Calculated properties

With r2SCAN+U, we obtain for murdochite-type Ni6MnO8 a volume of 9.7 Å³/atom. When it is measured, the volume is 9.60 Å³/atom (diffraction). Calculations on Al2F7 in I-4m2, #119 with r2SCAN meta-GGA yield a volume of 12.5 Å³/atom. With r2SCAN meta-GGA, we obtain for Pd5IrTe4 in C2, #5 a volume of 21.2 Å³/atom. Calculations on SrTi2Al20 in Fd-3m, #227 with r2SCAN meta-GGA yield a volume of 17.2 Å³/atom. Calculations on MgBeInAsTe2 in P6_3mc, #186 with r2SCAN+rVV10 yield a volume of 27.6 Å³/atom. Calculations on Sb4B3N3 in P321, #150 with r2SCAN meta-GGA yield a volume of 22.5 Å³/atom. Calculations on Ho2Te4O11 in C2/c, #15 with r2SCAN meta-GGA yield a volume of 14.4 Å³/atom. As measured, Ho2Te4O11 (C2/c) has a volume of 14.31 Å³/atom (diffraction). Calculations on C15 PrOs2 with r2SCAN+rVV10 yield a volume of 18.8 Å³/atom. Measurements on PrOs2 (Fd-3m) find a volume of 18.75 Å³/atom (diffraction). With r2SCAN meta-GGA, we obtain for RaIrO3 in Pnma, #62 a volume of 15.5 Å³/atom. Calculations on Zn2BeWN4 in I-4, #82 with r2SCAN meta-GGA yield a volume of 10.9 Å³/atom. Calculations on CuVO3 in Pna2_1, #33 with r2SCAN+U yield a volume of 9.9 Å³/atom. With HSEsol, we obtain for Cs20RhAs3S16F8 in Amm2 a volume of 35.1 Å³/atom.